First-principles data

According to HSE06, BaPbSe3 in I4/mcm has a computed band gap Eg of 0.00 eV.

At the PET-OMat-S (machine-learned potential) level, CoPd2 in I4/mmm shows a C44 of 94.70 GPa, an isotropic Poisson ratio (VRH) of 0.300, a vL (polycrystal) of 4.802 km/s, a polycrystalline shear wave velocity of 2.564 km/s and a θD^el of 354.1 K.

In the lab, unstrained HfO2 (phase not stated) shows a refractive index of 2.08 (at 480 nm). According to M06-SX, HfO2 in Pa-3 (lattice fixed to that of PtO2) has a strong optical absorption onset E_onset at 10 μm⁻¹ of 7.525 eV, a R(589 nm) of 12.13 %, a refractive index at 589 nm of 2.069, a k (589 nm) of 0.000, a refractive index at 193 nm of 2.459 and a k (193 nm) of 0.000.

At the BEEF-vdW level, FeCoNi3 in R3m (at 8 GPa) shows a near-Fermi-level density of states (DOS, window half-width ≈ 0.2 eV) of 0.999 states/eV per atom, a spin polarization near EF of -68.20 % and a maximum atom-resolved spin moment of 2.475 μ_B.

According to HSE06, C4H7I2NS2 in Cc (uniaxial strain ε = +1.6% along [010]) has a computed band gap Eg of 3.18 eV.

Experiment gives unstrained LaGa2 (P6/mmm) a volume of 23.71 Å³/atom (diffraction). At the HSE06 level, LaGa2 in P6/mmm (+2% uniaxial strain along [1-100]) shows a volume of 24.3 Å^3/atom.

According to LDA, Ga2Ti2O7 in C2/m has an orientationally averaged effective hole mass (harmonic average) of 1.759 m_0.

At the MACE-MPA-0 (machine-learned potential) level, CaNiN in P4/mmm shows a bulk modulus of 94 GPa.

According to PET-OMat-S (machine-learned potential), Cr4Mo3 in C2/m has a formation energy from the elements of 0.09 eV/atom.

At the SG4 level, MgHgSn2Sb4 in I-4 shows a formation energy from the elements of 0.02 eV/atom.

At the r2SCAN level, FeCu2Ga in P4/mmm (remark: doubtful) shows an orbital moment m_orb of the most strongly magnetic element of 0.041 μ_B.

According to r2SCAN, Au5Cd4 in I4/mmm has a mean nearest-neighbour distance of 2.912 angstrom, a unit-cell parameter a of 8.916 angstrom, a lattice parameter c of 4.253 angstrom and an average nearest-neighbor distance at the 12-coordinate Cd site of 3.006 angstrom.